Al1 As1 B1 N1 in R3m was studied in SCAN, where its volume equals 12.3 Å³/atom.
Within PBEsol, Se1 Zn1 is found to have a volume of 22.4 Å³/atom. When it is measured, the volume is 22.76 Å³/atom (diffraction).
Within PBEsol, kotulskite (PdTe) in P63/mmc (-0.75% (0001) biaxial strain) is found to have a volume of 20.9 Å³/atom. In the lab, unstrained PdTe (P63/mmc) shows a volume of 21.17 Å³/atom (diffraction).
hexagonal La2O3 in P-3m1 (-1.2% uniaxial strain along [0001]) was studied in PET-MAD-S 1.6 (machine-learned potential), where its volume equals 16.2 Å³/atom. Experimentally, unstrained La2O3 (Ia-3) has a volume of 18.62 Å³/atom (diffraction).
Within PBE+D3(BJ), Hg4TeSe3 in P-43m is found to have a volume of 31.0 Å³/atom.
Within PBEsol, cubic Na2S (at p = 4 GPa) is found to have a volume of 20.5 Å³/atom. As measured, Na2S (Fm-3m) at ambient pressure has a volume of 23.39 Å³/atom (diffraction).
Al1 Nb1 Ru2 in P4/mmm was studied in PBEsol, where its volume equals 14.4 Å³/atom. In experiments on Al1 Nb1 Ru2 (Fm-3m), the volume is 14.43 Å³/atom (diffraction).
Within LCBOP (force field), C in Fd-3m (at p = 16 GPa) is found to have a volume of 5.5 Å³/atom. Measurements on C (Fd-3m) at ambient pressure find a volume of 5.67 Å³/atom (303 K, diffraction).